At the HSE03 level, the (0 1 0) face of In3Al2PAs4 (Cm, #8) (slab thickness = 8.4 Å) shows an electron affinity of 3.73 eV. In the lab, unstrained GeTe (rhombohedral, R3m) shows a = 4.156, c = 10.663 Å. According to GGA-PBEsol, α-GeTe (R3m, #160) (with +1% equibiaxial strain applied parallel to (0001)) has a lattice constant a of 4.197 Å and a lattice constant c of 10.35 Å. Measurements on bulk CrSi (P213) find a band gap of 0 eV (metallic, no gap). According to r2SCAN meta-GGA, the (0 0 1) face of CrSi (P2_13, #198) (slab thickness = 6.8 Å) (remark: doubtful) has a theoretical band gap of 0.00 eV. At the GGA-PBEsol level, Sb substituting for Sn in ZrNi4Sn (F-43m) (1 in 4) shows a substitution energy of 0.29 eV. At the GGA-PBE level, the point defect Al_Nb in NbC (F-43m, #216) (1 of 16 replaced) shows a density of states within about 0.4 eV of the Fermi level of 0.485 states/eV per atom. According to GGA-PBE, the point defect S_Mo⁰ in WMoS2Se2 (P-6m2, #187) (periodic cell with 24 atoms) (remark: doubtful: the moment doesn't fit the electron count, so bands are partly filled on this k-mesh) has a theoretical gap between filled and empty levels of 0.000 eV. According to GGA-PBE, the (11-20) face of HgZnO2 (P3m1, #156) (slab thickness = 3.4 Å) has a surface energy of 0.21 J/m2. According to r2SCAN+rVV10, the point defect H_i⁰ in Ru4GeSi3 (R3, #146) (32-atom supercell, elemental reference states) (remark: doubtful: it includes the strain energy of another functional's geometry) has a defect formation energy of 0.85 eV.